Simulation summary

compound & symmetry & functional & result & measured \\
\hline
Ca2TiTcO6 & P2_1/c & r²SCAN+U & largest atom-resolved magnetic moment 1.60 μB; magnetization 0.00 T; energy of the lowest non-ferromagnetic order relative to the ferromagnetic state -55 meV per magnetic atom & - \\
Cs2SrCl4 & I4/mmm & r²SCAN0 & E_f -2.5 eV/atom & - \\
LiNiSbO4 & Imma & r2SCAN meta-GGA & density 5.35 g/cc; decomposition energy (negative if stable) 4 meV/atom; atomisation energy per atom 4.53 eV/atom & - \\
BeGaBS4 & I-4 & HSEsol & decomposition energy (negative if stable) 26 meV/atom & - \\
Mn3Se4 & C2/m & r2SCAN meta-GGA & largest atom-resolved magnetic moment 4.23 μB; magnetization 1.02 T; absolute DOS spin polarization at E_F 100 %; energy of the lowest non-ferromagnetic order relative to the ferromagnetic state 17 meV per magnetic atom & - \\
KYGeS4 & P2_1 & HSEsol & theoretical band gap E_g 3.4 eV & band gap 3.15 eV \\
CoPdZn2 & Fm-3m & DFT (PBEsol) & volume per atom 13 Å³ per atom & - \\
Co3Ni & I4/mmm & r2SCAN meta-GGA & density 9.14 g/cc; decomposition energy (negative if stable) 17 meV/atom; atomisation energy per atom 4.71 eV/atom; electronic DOS g(E_F) 0.67 per eV per atom & - \\
KAuSe2 & P4/mbm & r²SCAN+rVV10 & compression modulus 28 GPa & - \\
ScNiGa5 & P4/mmm & r2SCAN meta-GGA & compression modulus 98 GPa & - \\
ytterbium oxychloride (YbOCl) & R-3m & DFT (PBEsol) & Hubbard-I f-to-conduction-band excitation energy 7.6 eV & - \\
KB2H7 & Imm2 & r2SCAN meta-GGA & density 0.95 g/cc; decomposition energy (negative if stable) 50 meV/atom; atomisation energy per atom 3.23 eV/atom & - \\
RbAg4As2 & P6_3/mmc & r2SCAN meta-GGA & E_f -0.1 eV/atom & - \\
Ba2GdWO6 & Fm-3m & HSE06 hybrid DFT & theoretical band gap E_g 0.3 eV & - \\
LiGdTl & P63/mmc & DFT (PBE) & E_f -0.3 eV/atom & - \\
CsLuCd2Te4 & P3m1 & r2SCAN meta-GGA & density 5.84 g/cc; decomposition energy (negative if stable) 26 meV/atom; atomisation energy per atom 3.08 eV/atom & - \\